First-principles data

[PBEsol] delafossite AgInO2 (space group R-3m): lattice constant a = 3.283 angstrom, cell length c = 18.82 angstrom, volumetric mass density = 7.223 g cm⁻³, mean NN distance = 2.090 angstrom, minimum first-shell distance around Ag = 2.060 angstrom, maximum first-shell bond length around silver = 2.060 angstrom [experiment: a = 3.276, c = 18.875 Å (3-layer polytype, powder X-ray diffraction)]
[HSE06] ZrAuAl2 (space group P4/mmm) (remark: without LO-TO splitting): ω_max(Γ) = 325 cm^-1
[r²SCAN] WRh7 (space group Fm-3m, No. 225): volume = 13.9 Å3/atom
[PBEsol] CrCuTe4 (space group P2/m, No. 10): bulk modulus K = 38 GPa
[PET-OMat-S (machine-learned potential)] CoPd5 (space group P-62m, No. 189): second-order elastic constant C44 = 32.95 GPa, polycrystalline Poisson's ratio ν (Hill average) = 0.372, longitudinal sound velocity v_l (polycrystalline) = 4.406 km s⁻¹, polycrystalline transverse sound velocity = 1.991 km s⁻¹, Debye characteristic temperature from elastic data = 272.5 K
[rev-vdW-DF2] ordered Hf1.5Zr0.5Sn (space group P-4m2, No. 115), -1.5% biaxial strain parallel to (001): electronic density of states near the Fermi level (within about 0.2 eV) = 0.672 states/eV per atom, E_strained − E_unstrained = 4.429 meV per atom, avg. in-plane stress (+ = tension) = -2.035 GPa
[AM05] Cs6AgAuO2 (space group P-6m2): volume = 38.7 Å3/atom
[r²SCAN] ordered Cd0.2Zn0.8O (space group R3m, No. 160), (0001) plane strained biaxially by +3%, remaining dimensions unchanged (remark: without LO-TO splitting): ω_max(Γ) = 542 cm^-1
[PET-OMat-S (machine-learned potential)] GaAl3BAs5 (space group R3m, No. 160), -0.75% biaxial strain parallel to (0001): lowest Γ-point phonon frequency excluding acoustic modes (imaginary reported as negative) = 48.16 cm^-1
[rMS-RPBEl] K2SbBr5 (space group C2): volume = 50.5 Å3/atom
[LDA] wurtzite BeS (space group P63mc, No. 186), +1.5% biaxial strain parallel to (11-20): E_strained − E_unstrained = 4.174 meV per atom, avg. in-plane stress (+ = tension) = 3.347 GPa
[r2SCAN+D3(BJ)] Y3SbSe2 (space group Immm, No. 71): volume = 25.5 Å3/atom
[HSE06+BSE] Ca3SrTaNbO9 (space group P3m1, No. 156): E_b (lowest direct exciton) = 0.687 eV, BSE refractive index at 589 nm = 2.067
[PET-MAD-S 1.6 (machine-learned potential)] Hf2InN (space group P63/mmc, No. 194), (11-20) plane strained biaxially by +3%, remaining dimensions unchanged: lowest Γ-point phonon frequency excluding acoustic modes (imaginary reported as negative) = 38.19 cm^-1
[MACE-MPA-0 (machine-learned potential)] Mg2CdZnSe4 (space group Cm, No. 8): bulk modulus K = 46 GPa
[r²SCAN] quaternary Heusler MnCoNiSn, -1% biaxial strain parallel to (001) (remark: without LO-TO splitting): ω_max(Γ) = 240 cm^-1
[MS-B86bl] Sc2SbSe (space group P4/mmm, No. 123): formation enthalpy = -1.26 eV per atom
[AM05] MgCdZnTe3 (space group R3m, No. 160): computed direct gap E_g,dir = 1.050 eV
[PBEsol] CaWO4 (space group I41/a): lowest Γ-point phonon frequency excluding acoustic modes (imaginary reported as negative) = 76.62 cm^-1, average high-frequency dielectric constant = 3.929, n_avg (long-wavelength limit, mean over directions) = 1.982, birefringence (n_e − n_o) = 0.021 [experiment: electronic permittivity 3.75 (scheelite, along c), refractive index 1.918 (scheelite, at 589 nm), size of the birefringence 0.017 (scheelite, at 589 nm)]
[r²SCAN] RbMgSbI6 (space group P312, No. 149), 2 GPa: relative volume change = -12.76 %
[PBEsol] Sn3PbCl8 (space group Cm, No. 8): static relative permittivity = 30.9
[HSEsol] Al4N3As (space group Pmm2, No. 25) (remark: without LO-TO splitting): ω_max(Γ) = 700 cm^-1
[PBEsol] Pt5Pd (space group Cmmm): electronic density of states near the Fermi level (within about 0.2 eV) = 1.775 states/eV per atom
[WC] Ca2MgS3 (space group P-3m1, No. 164): harmonic average of the effective mass of holes over crystal directions = 0.514 m_0